Calculated properties

formula & space group & functional & remark & result & observed \\
\hline
VO$_2$ & Cmcm, orthorhombic & PET-OMat-S (machine-learned potential) & - & atomic volume 12.6 Å^3/atom & VO2 (P21/c): volume = 9.84 Å³/atom (diffraction) \\
Co$_3$Sn$_2$ & P4/mmm, tetragonal & PBEsol & doubtful & magnetic moment 0.52 μ_B/atom & - \\